{"formula": "orthorhombic ordered Ba0.5Sr0.5HfO3", "sg": "Cmmm", "case": "+1.5% uniaxial deformation along [100]", "xc": "HSE06@PBE", "calculated band gap [eV]": 5.34}
{"formula": "tetragonal Rb2FBr", "sg": "P4/mbm", "xc": "r2SCAN", "remark": "doubtful", "hole mass (harmonic mean over directions) [m_e]": 1.087}
{"formula": "trigonal Mg3SeTe2", "sg": "P3m1", "case": "+0.5% (0001) biaxial strain", "xc": "r2SCAN+D4", "volume [Å³/atom]": 30.9}
{"formula": "hexagonal NbW3S8", "sg": "P-6m2", "case": "-1.2% (0001) biaxial strain", "xc": "PBE+D3(BJ)", "remark": "doubtful: the average over energy may be far from the value at the Fermi level itself, and can even change the other way", "density of states within about 0.4 eV of the Fermi level [states/eV per atom]": 0.189}
{"formula": "YBaCuFeO5", "sg": "P4mm", "case": "+2.4% biaxial strain in the (001) plane", "xc": "PBEsol", "density of states within about 0.2 eV of the Fermi level [states/eV per atom]": 0.254, "spin polarisation near the Fermi level [%]": 11.11, "largest spin moment on one atom [μB]": 3.468, "energy relative to the unstrained cell [meV/atom]": 15.13, "mean in-plane stress, positive in tension [GPa]": 8.130}
{"formula": "monoclinic CsSrCl3", "sg": "Cm", "case": "+1.5% uniaxial deformation along [100]", "xc": "PBEsol", "lattice constant a [Å]": 8.077, "lattice constant b [Å]": 7.857, "lattice constant c [Å]": 5.633, "density [g/cm³]": 3.037, "mean distance to the nearest neighbour [Å]": 2.977, "mean transverse strain [%]": -0.556}
{"formula": "zinc-blende AlAs", "sg": "F-43m", "case": "-1% biaxial strain in the (001) plane", "xc": "PET-OMat-S (machine-learned potential)", "remark": "without LO-TO splitting", "top optical phonon [cm-1]": 353, "expt.": "unstrained AlAs (zinc blende, F-43m): highest zone-centre phonon = 363 cm⁻¹ (Raman)"}
{"formula": "SiO2", "sg": "Ima2", "case": "-3.6% biaxial strain in the (001) plane", "xc": "revPBE+D3(BJ)", "calculated band gap [eV]": 5.81, "expt.": "unstrained SiO2 (phase not stated): band gap = 9.0 eV (300 K)"}